First-principles data

HSE03 run on ilmenite-type LiTaO3 finished: calculated bandgap = 5.65 eV; vs experiment: LiTaO3 (R3c): band gap = 4.6 eV
DFT (PBEsol) run on C49 HfSi2 (Cmcm), (100) surface, 3.7 Å film finished: density of states within about 0.2 eV of the Fermi energy = 0.796 states/eV per atom
DFT (r2SCAN) run on GeSiO4 (Cmmm) finished: calculated direct gap E_g,dir = 4.059 eV
DFT (PBE) run on rhombohedral ordered Hg0.5Zn0.5S (R3m, No. 160), (11-20) surface, 6.0 Å film finished: mean nearest-neighbor separation = 2.353 angstrom, z_max − z_min of the slab's atomic positions = 4.534 angstrom, smallest interatomic separation = 2.284 angstrom
DFT (PBEsol) run on tetragonal ordered Ga0.25Sc0.75N (P4/mmm, No. 123), Si substituting for N (SiN) (next to 6 Sc), 12.5% Si finished: calculated HOMO-LUMO gap = 0.000 eV
HSEsol run on cubic Rb2PbCl6 (Fm-3m, No. 225) finished: calculated widest DOS gap near the Fermi level E_F = 3.393 eV, calculated HOMO-LUMO gap = 2.358 eV
rVV10 run on rhombohedral C (R-3m, No. 166), atomically thin sheet, 3 layers finished: mean nearest-neighbor separation = 1.426 angstrom, thickness d from the bottommost to the topmost atom = 6.986 angstrom, average layer spacing d_avg = 3.493 angstrom
SCAN run on TiO2-II (Pbcn), (001) surface, 7.4 Å film (remark: doubtful: it includes the strain energy of another functional's geometry) finished: surface energy = 1.49 J m-2; vs experiment: TiO2 (rutile, P42/mnm): mean surface energy = 2.2 J/m² (surface enthalpy)
BLYP run on GaAlAs2 (R3m), (11-20) surface, 10.0 Å film finished: calculated bandgap = 1.02 eV
hybrid DFT (HSE06) run on monoclinic NaMnO2 (P2/c, No. 13) finished: calculated widest DOS gap near the Fermi level E_F = 3.800 eV, calculated HOMO-LUMO gap = 3.800 eV, largest on-site spin moment = 3.296 Bohr magnetons; vs experiment: NaMnO2 (C2/m): ordered moment = 2.92 μB (for Mn, neutron powder diffraction)
rev-vdW-DF2 run on monoclinic YVS6 (Pm, No. 6), atomically thin sheet, 2 layers finished: density of states within about 0.2 eV of the Fermi energy = 0.306 states/eV per atom
DFT (r2SCAN) run on tetragonal IrCoAl4 (P4/mmm, No. 123), neutral Al vacancy (VAl), 24-atom cell, from the pure elements (remark: doubtful: it includes the strain energy of another functional's geometry) finished: ΔE_f = 2.01 eV
DFT (r2SCAN) run on orthorhombic LaSO (Cmce, No. 64) finished: mean atomic volume = 19.6 Å3/atom; vs experiment: volume = 19.43 Å³/atom (diffraction)
DFT (PBE) run on Ga2AlInO6 (R3), Zn substituting for Ga (site 1 of 2), 1 in 8 finished: largest on-site spin moment = 0.089 Bohr magnetons
DFT (PBE) run on AuAg3, film with its surfaces parallel to the (0001) planes, about 9 Å thick, with Pd for the outermost Ag (remark: doubtful) finished: density of states within about 0.2 eV of the Fermi energy = 0.404 states/eV per atom
DFT (PBEsol) run on trigonal YSc5N6 (P-3m1, No. 164), neutral N vacancy (VN) (site 2 of 3), 36-atom cell finished: density of states within about 0.4 eV of the Fermi energy = 0.142 states/eV per atom
PET-OMat-S+D3(BJ) (machine-learned potential) run on Mo2S3Se (Cm) finished: mean atomic volume = 17.9 Å3/atom
MACE-MPA-0 (machine-learned potential) run on ordered W0.5Mo0.5S2, neutral S vacancy (VS) (next to 2 Mo and 1 W) in a sheet, 36-atom cell, from the pure elements finished: ΔE_f = 2.63 eV
DFT (PBE) run on ThCr2Si2-type BaNi2As2, (100) surface, 4.2 Å film finished: density of states within about 0.2 eV of the Fermi energy = 0.621 states/eV per atom
DFT (PBE) run on monoclinic ordered Hf0.5Zr0.5O2 (P21/m, No. 11), (010) surface, 5.4 Å film finished: ionisation energy = 5.49 eV
DFT (PBE) run on SrRuO3 (Pnma), (001) surface, 8.3 Å film finished: surface energy = 1.06 J m-2
r2SCANh run on trigonal ordered MoS0.5SeTe0.5 (P3m1, No. 156) finished: calculated widest DOS gap near the Fermi level E_F = 1.001 eV, calculated HOMO-LUMO gap = 1.001 eV
DFT-LDA run on triclinic GaBAl6P8 (P1, No. 1) (remark: doubtful) finished: conduction-band effective mass = 0.43 mₑ
DFT (PBEsol) run on Cu (Fm-3m), (001) surface, 5.4 Å film finished: surface energy = 1.79 J m-2; vs experiment: Cu (Fm-3m): mean surface energy = 1.7 J/m² (approximate, solid-vapour)